First-principles data

At the PBE0 level, ZrS₂ (zirconium disulfide) (R3̄m) shows a calculated band gap of 2.30 eV. In the lab, ZrS2 (P-3m1) shows a band gap of 1.78 eV (single crystal, optical absorption).